{"formula": "TlCdCl3", "sg": "Pnma", "case": "S on Cl's site", "xc": "r2SCAN+rVV10, against HSE06's band edges", "defect donor level below the conduction band edge [eV]": 4.01, "height of the impurity acceptor level above the valence-band edge [eV]": 1.13, "trap depth of the deepest defect level, relative to the nearest band edge [eV]": 1.13}
{"formula": "Mn₂NiGe₂", "sg": "#187", "xc": "DFT (r2SCAN)", "mass per unit volume [g/cm3]": 7.06, "cohesive energy per atom [eV/atom]": 4.01, "total density of states (TDOS) at E_F [per eV per atom]": 0.155}
{"formula": "TlPaO₃", "sg": "#221", "case": "(210) surface", "xc": "DFT (r2SCAN)", "E_surf [J/m²]": 0.9}
{"formula": "RbLaMo₂O₈", "sg": "#82", "xc": "DFT (r2SCAN)", "mass per unit volume [g/cm3]": 4.88, "E_hull (compound itself excluded from the hull) [meV atom⁻¹]": 27, "cohesive energy per atom [eV/atom]": 5.81}
{"formula": "InP: the InP(110) surface with 2 O and 4 H added, and 1 P removed, structure 96c25d", "xc": "Our DFT code (PBEsol)", "ΔE vs. initial structure [eV]": 0.11}
{"formula": "BaIr₂", "sg": "#191", "xc": "DFT-PBE", "volume [Å³/atom]": 26}
{"formula": "CuAlO₂ (dopant: Mg, doping density: 10^16.6/cm³, growth: 880 °C at anion share 1 and Cu share 1)", "xc": "VASP (PBEsol with hybrid band edges)", "log10 of the compensating charge density in cm⁻³": 17.2, "log10 of the solid solubility limit in atoms/cm³": 19.98, "supersaturation expressed as a chemical potential difference [eV]": -0.857}
{"formula": "LaY", "sg": "#187", "case": "(101̄2) surface", "xc": "DFT-PBE", "E_surf [J/m²]": 0.9}
{"formula": "Cd2ZnS3", "sg": "Cmc21", "case": "interstitial H", "xc": "the study of a defect (r2SCAN+rVV10, against HSE06's band edges)", "E_f(defect) at E_F = (E_V + E_C)/2 for the most favorable chemical potentials [eV]": 1.58}
{"formula": "BaOs₂P₂", "sg": "#139", "case": "(001) surface", "xc": "DFT-PBE", "E_surf [J/m²]": 0.6}
{"formula": "SrIr₂Al₂", "sg": "#129", "case": "(100) surface", "xc": "DFT (r2SCAN)", "E_surf [J/m²]": 1.5}
{"formula": "TaC electrode on a bilayer dielectric of 2.5-nm-thick HfO₂ and 0.5-nm-thick SiO₂ with 3 nitrogen atom(s) in the oxygen plane and 4 vanadium atom(s) in the contact plane", "xc": "PBEsol rigid separation", "ideal work of adhesion [J/m²]": 6.89}
{"formula": "LiEr₂NS₂", "sg": "#164", "xc": "DFT (r2SCAN)", "volume [Å³/atom]": 17}
{"formula": "MgNb₄Sn₂Si", "sg": "#140", "xc": "DFT (r2SCAN)", "mass per unit volume [g/cm3]": 7.54, "E_hull (compound itself excluded from the hull) [meV atom⁻¹]": 67, "cohesive energy per atom [eV/atom]": 5.16, "total density of states (TDOS) at E_F [per eV per atom]": 0.56}
{"formula": "LaMn₂O₆", "sg": "#162", "xc": "r2SCAN+U", "ΔH_f [eV/atom]": -2.3}
{"formula": "SrS₂", "sg": "#15", "xc": "DFT (r2SCAN)", "net spin moment [Bohr magnetons per atom]": 0.0}
{"formula": "16 µm thick 2H-Al₂GaInN₄ layer with a doping concentration of 2 × 10¹⁵ cm⁻³", "xc": "Quantum ESPRESSO (PBE)", "breakdown voltage [V]": 3570, "log10 of the tunneling current density at breakdown [A/cm²]": 3.77, "field giving 10⁴ impact ionizations per electron per centimeter [MV/cm]": 3.15, "hole impact ionization threshold energy [eV]": 2.67}
{"formula": "PaSiSe", "sg": "#139", "xc": "DFT (r2SCAN)", "mass per unit volume [g/cm3]": 8.75, "E_hull (compound itself excluded from the hull) [meV atom⁻¹]": -26, "cohesive energy per atom [eV/atom]": 5.63, "total density of states (TDOS) at E_F [per eV per atom]": 0.86}
{"formula": "SrThPt₂", "sg": "#59", "xc": "r2SCAN+rVV10", "volume [Å³/atom]": 25}
{"formula": "BaBiO₂I", "sg": "#63", "xc": "vdW-DF3-opt2", "volume [Å³/atom]": 25, "experimental value": "volume = 24.69 Å³/atom (diffraction)"}
{"formula": "YPt3S4", "sg": "Pm-3n", "case": "(310) surface, another cut", "xc": "r2SCAN+rVV10", "E_surf [J/m²]": 1.3}
{"formula": "BaOsSi", "sg": "#129", "case": "(001) surface", "xc": "DFT-PBE", "E_surf [J/m²]": 0.1}
{"formula": "Sn3O4", "sg": "P21/c", "xc": "DFT (r2SCAN)", "ΔH_f [eV/atom]": -1.6}
{"formula": "hexagonal CsCdBr₃", "xc": "HSE06+D3", "computed band gap E_g [eV]": 4.2, "experimental value": "optical gap = 4.1 eV (experimental value quoted from earlier work)"}
{"formula": "bcc Ta", "xc": "DFT (r2SCAN)", "volume [Å³/atom]": 18, "experimental value": "volume = 18.01 Å³/atom (diffraction)"}
{"formula": "Pt2In3", "sg": "P-3m1", "xc": "DFT (r2SCAN)", "ΔH_f [eV/atom]": -0.6}
{"formula": "Li2Ca2O3", "sg": "R-3m", "xc": "DFT (r2SCAN)", "high-frequency dielectric constant ε_∞ (r2SCAN)": 3.26}
{"formula": "Nb₂SnSb₃", "sg": "#8", "xc": "DFT (r2SCAN)", "net spin moment [Bohr magnetons per atom]": 0.0}
{"formula": "CoRhO₂(OH)₂", "sg": "#8", "xc": "r2SCAN+rVV10", "mass per unit volume [g/cm3]": 5.51, "cohesive energy per atom [eV/atom]": 4.45}
{"formula": "Ba₃Al₅", "sg": "#194", "xc": "DFT (r2SCAN)", "ΔH_f [eV/atom]": -0.3}
{"formula": "Ni₂Ir₃Pt₂Be₂", "sg": "#139", "xc": "DFT-PBE", "volume [Å³/atom]": 12}
{"formula": "calcium in GaN", "xc": "VASP (PBE+U)", "defect level position above E_v [eV]": 0.6873, "hole capture barrier [eV]": 0.0365, "temperature position of the DLTS peak [K]": 289, "radiative electron trapping coefficient [10⁻¹³ cm³/s]": 0.171}